| Formula | Symmetry | System | Functional | Remark | Result | experimental value |
|---|---|---|---|---|---|---|
| Cd$_{2}$TeS | P4/mmm, #123 | - | DFT (PBE) | doubtful | density of electronic states g(E) within roughly 0.2 eV on either side of the Fermi level 0.220 states/eV per atom | - |
| ThSbTe | P4/nmm | - | DFT (r2SCAN) | - | density of electronic states g(E) within roughly 0.2 eV on either side of the Fermi level 0.439 states/eV per atom; Voigt–Reuss–Hill shear modulus 35.86 GPa; Hill-averaged Young's modulus 92.41 GPa; C$_{11}$ 107.7 GPa; C$_{12}$ 63.23 GPa; C$_{13}$ 47.97 GPa | - |
| NbMoN$_{2}$ | P$\bar{3}$m1, #164 | +2.4% biaxial strain parallel to (10$\bar{1}$0) | DFT (PBE) | - | density of electronic states g(E) within roughly 0.2 eV on either side of the Fermi level 0.442 states/eV per atom; average v$_{F}$ 5.377 10⁵ m/s; E(ε) − E(0) 24.77 meV/atom; average in-plane stress (tensile positive) 15.09 GPa | - |
| niobium dioxide | - | two-dimensional (2D) nanosheet, uniaxial strain ε$_{xx}$ = +1.6%, x ∥ shortest lattice vector | DFT (r2SCAN) | doubtful: the cells may differ in a second way, such as a distortion that only some of them made, so their differences needn't come from the stated change | density of electronic states g(E) within roughly 0.2 eV on either side of the Fermi level 0.600 states/eV per atom; E(ε) − E(0) 0.399 meV/atom; σ$_{2D}$ (uniaxial, tensile positive) 2.047 N/m | - |
| CdSnAsBi | R3m, #160 | - | DFT (PBE) | doubtful | density of electronic states g(E) within roughly 0.2 eV on either side of the Fermi level 0.082 states/eV per atom | - |
| Sr$_{2}$RuNbO$_{6}$ | P4/mmm, #123 | (110)-plane biaxial strain: +1.6%, cell clamped out of plane | DFT (PBE) | - | density of electronic states g(E) within roughly 0.2 eV on either side of the Fermi level 0.245 states/eV per atom; spin polarization P close to the Fermi level -47.16 %; largest local spin magnetic moment μ$_{spin}$ 0.907 μB; E(ε) − E(0) 7.289 meV/atom; average in-plane stress (tensile positive) 5.735 GPa | - |
| CaGa2C2 | P2/m | - | DFT (LDA) | - | density of electronic states g(E) within roughly 0.2 eV on either side of the Fermi level 0.328 states/eV per atom | - |
| WGeSi | I4mm | +2.25% biaxial strain in the (100) plane | LAK | - | density of electronic states g(E) within roughly 0.2 eV on either side of the Fermi level 0.135 states/eV per atom | - |
| HfSnP$_{2}$Br$_{2}$ | Pm, #6 | - | DFT (PBE) | - | density of electronic states g(E) within roughly 0.2 eV on either side of the Fermi level 0.308 states/eV per atom | - |
| BaTaO$_{3}$ | Pm$\bar{3}$m, #221 | - | BLYP | - | density of electronic states g(E) within roughly 0.2 eV on either side of the Fermi level 0.265 states/eV per atom | - |
| Ni | Fm-3m | - | DFT (PBEsol) | - | density of electronic states g(E) within roughly 0.2 eV on either side of the Fermi level 1.630 states/eV per atom; average v$_{F}$ 2.920 10⁵ m/s; spin polarization P close to the Fermi level -79.28 %; Voigt–Reuss–Hill shear modulus 111.0 GPa; Hill-averaged Young's modulus 286.4 GPa; C$_{11}$ 318.5 GPa | shear modulus 80 GPa, Young's modulus 210 GPa (fcc), C11 251 GPa (cubic, single crystal, 298 K, adiabatic) |
| SrFePt | Imma | +2.4% uniaxial strain along [100], other dimensions held | DFT (PBE) | - | density of electronic states g(E) within roughly 0.2 eV on either side of the Fermi level 0.736 states/eV per atom; spin polarization P close to the Fermi level -60.89 %; largest local spin magnetic moment μ$_{spin}$ 2.858 μB | - |
| InGe | F$\bar{4}$3m, #216 | - | DFT (LDA) | - | density of electronic states g(E) within roughly 0.2 eV on either side of the Fermi level 0.634 states/eV per atom; average v$_{F}$ 7.280 10⁵ m/s; C$_{11}$ 46.04 GPa; C$_{12}$ 49.64 GPa; C$_{44}$ -0.05 GPa | - |
| Zr$_{2}$InC MAX phase | - | -3% biaxial strain parallel to (0001) | DFT (r2SCAN) | - | density of electronic states g(E) within roughly 0.2 eV on either side of the Fermi level 0.274 states/eV per atom; E(ε) − E(0) 32.84 meV/atom; average in-plane stress (tensile positive) -9.881 GPa | - |
| Co | Fm-3m | - | DFT (r2SCAN) | - | density of electronic states g(E) within roughly 0.2 eV on either side of the Fermi level 0.646 states/eV per atom; average v$_{F}$ 5.394 10⁵ m/s; spin polarization P close to the Fermi level -60.75 %; largest local spin magnetic moment μ$_{spin}$ 1.874 μB | Co (cubic close-packed (fcc), nanocrystalline, Fm-3m): ordered moment 1.8 μB (film, 21.6 nm, for Co, 300 K, SQUID magnetometry) |
| FeNiB$_{2}$ | Imma, #74 | +1.5% biaxial strain parallel to (001) | DFT (PBE) | - | density of electronic states g(E) within roughly 0.2 eV on either side of the Fermi level 0.408 states/eV per atom; spin polarization P close to the Fermi level -46.85 %; largest local spin magnetic moment μ$_{spin}$ 0.893 μB | - |
| YGaN$_{2}$ | P4/mmm, #123 | - | DFT (PBEsol) | doubtful | density of electronic states g(E) within roughly 0.2 eV on either side of the Fermi level 0.137 states/eV per atom | - |
| WMo$_{4}$C$_{5}$ | Amm2, #38 | -0.8% biaxial strain parallel to (001) | DFT (PBEsol) | - | density of electronic states g(E) within roughly 0.2 eV on either side of the Fermi level 0.203 states/eV per atom; E(ε) − E(0) 3.529 meV/atom; average in-plane stress (tensile positive) -7.048 GPa | - |
| HfTi3C3N | R3m | - | DFT (LDA) | - | density of electronic states g(E) within roughly 0.2 eV on either side of the Fermi level 0.181 states/eV per atom | - |
| Ni$_{4}$Si$_{3}$Ge | Pm, #6 | - | LAK | doubtful: the k-mesh, or the interpolation on it, may be too coarse | density of electronic states g(E) within roughly 0.2 eV on either side of the Fermi level 0.251 states/eV per atom | - |
| SrZrZn$_{4}$Sb$_{4}$ | P2/m, #10 | +3% biaxial strain parallel to (001) | PBEsol+SOC | - | density of electronic states g(E) within roughly 0.2 eV on either side of the Fermi level 0.520 states/eV per atom | - |
| PtNiAl$_{3}$ | P3m1, #156 | P = 4 GPa | DFT (r2SCAN) | - | density of electronic states g(E) within roughly 0.2 eV on either side of the Fermi level 0.189 states/eV per atom | - |
| Ga$_{2}$CO | R$\bar{3}$m, #166 | - | DFT (LDA) | - | density of electronic states g(E) within roughly 0.2 eV on either side of the Fermi level 0.139 states/eV per atom | - |
| AgSbTeSe | R3m, #160 | in the unit cell of AuSbTeSe | DFT (PBEsol) | doubtful | density of electronic states g(E) within roughly 0.2 eV on either side of the Fermi level 0.192 states/eV per atom | - |